Calculated properties

white tin (elemental tin); r2SCAN meta-GGA; atomic volume 27.6 Å^3/atom; vs expt.: volume = 27.05 Å³/atom (diffraction)
Cr1 Pt2 V1 [P4/mmm, #123], 2 + 2 superlattice; DFT (PBEsol); heat of formation -0.34 eV per atom
Ba1 Eu1 Ge1 Si3 Zn4 [Cm, #8], 2 + 2 superlattice; MACE-MPA-0 (machine-learned potential); incompressibility 56 GPa
ordered Cs$_{0.5}$Na$_{0.5}$ZnAs$_{0.5}$P$_{0.5}$ [P4mm, #99], 1 + 1 superlattice; DFT (PBEsol); harmonic average of the effective mass of holes over crystal directions 0.387 m_e
Cu1 Ga1 Hg2 S2 Se2 [Cm, #8], 2 + 2 superlattice; SevenNet-0 (machine-learned potential); atomic volume 24.5 Å^3/atom
Ca1 Co2 Ge1 Si1 [I4mm, #107]; r2SCAN meta-GGA; heat of formation -0.50 eV per atom
Fe1 Hf1 Zn4 [F$\bar{4}$3m, #216]; DFT (PBEsol); calculated E$_{gap}$ 0.59 eV
ordered Hf$_{0.5}$Zr$_{0.5}$In$_3$ [P4/nmm, #129], 2 + 2 superlattice; PET-OMat-S (machine-learned potential); isotropic shear modulus μ (Hill approximation) 32.21 GPa; E$_{VRH}$ 84.53 GPa; ν (Hill average) 0.312; polycrystalline longitudinal sound velocity 3.687 km s⁻¹; polycrystalline transverse sound velocity 1.927 km s⁻¹; Debye temperature from elastic constants 225.9 K